Simulation summary

At the r2SCAN level, MoNi6Zn in P4/mmm (remark: doubtful: the average over energy may be far from the value at the Fermi level itself, and can even change the other way) shows an electronic density of states near the Fermi level (within about 0.2 eV) of 0.382 states/eV per atom.
At the PET-MAD-S 1.6 (machine-learned potential) level, CdZn3Se2Te2 in Pm (-3.6% biaxial strain in the (010) plane) shows an E_strain of 21.66 meV/atom and a direction-averaged in-plane stress σip (positive for tension) of -3.580 GPa.
According to LDA, ZrCrAu8 in P4/m (on the lattice of ZrTiAu8) (remark: doubtful) has a spin polarization near EF of 44.67 %.
According to PBEsol, BaAgIn6 in P4/mmm has a lowest optical-branch frequency at the BZ center (negative for an imaginary mode) of 20.08 cm-1, a basal-plane resistivity due to electron-phonon scattering at room temperature of 19.04 μΩ cm, a phonon-limited resistivity along the c axis at room temperature of 41.11 μΩ cm, an EPC constant λ of 0.427 and an electron MFP at room temperature of 9.397 nm.
According to SevenNet-l3i5 (machine-learned potential), VZrCN in R-3m has a G_Hill of 132.0 GPa, a Young's modulus E in the Hill approximation of 337.1 GPa, a C11 of 444.2 GPa, a C12 of 169.5 GPa, a C13 of 176.3 GPa and a C33 of 344.9 GPa.
According to rMS-RPBEl, Li3Zn in P-6m2 (remark: doubtful: the cell isn't fully relaxed) has an electronic density of states near the Fermi level (within about 0.2 eV) of 0.367 states/eV per atom and a mean Fermi velocity ⟨vF⟩ of 8.494 10⁵ m/s.
At the HSE06+D3(BJ) level, I2Br in C2 shows a calculated energy gap of 1.99 eV.
At the LDA level, Cd4SSe2Te in Pmm2 shows an orientationally averaged effective hole mass (harmonic average) of 0.113 m₀.
At the PBEsol level, tiemannite (mercury selenide) (-1% biaxial strain in the (110) plane) shows an E_strain of 1.324 meV/atom and a direction-averaged in-plane stress σip (positive for tension) of -0.744 GPa.
At the PBEsol level, copper(I) perrhenate (CuReO4) in I-4 shows a heat of formation of -1.27 eV atom⁻¹.
According to HSE06, Sc2TaZn6 in P6/mmm (remark: doubtful: it includes the strain energy of another functional's geometry) has a heat of formation of -0.22 eV atom⁻¹.
At the LDA level, PdZn3N in Pm-3m shows a calculated energy gap of 0.00 eV.
At the HSE06 level, TiGeSi2O8 in Immm (+1.6% biaxial strain in the (001) plane) shows a calculated energy gap of 3.48 eV.
At the revPBE0 level, delafossite LaCuO2 (remark: without LO-TO splitting) shows a top zone-centre optical mode of 633 cm-1. In experiments on it, the highest zone-centre phonon is 652 cm⁻¹ (3-layer polytype, powder, Raman).
According to HISS+SOC, CdZn3Se3Te in Pmm2 (-1.2% uniaxial strain along [010]) has a V/N of 25.4 Å³/atom.
According to r2SCAN, CaCdZnS3 in Cm has a lowest optical-branch frequency at the BZ center (negative for an imaginary mode) of 53.97 cm-1, a mean high-frequency relative permittivity of 4.695 and a long-wavelength refractive index n∞ averaged over polarisation directions of 2.167.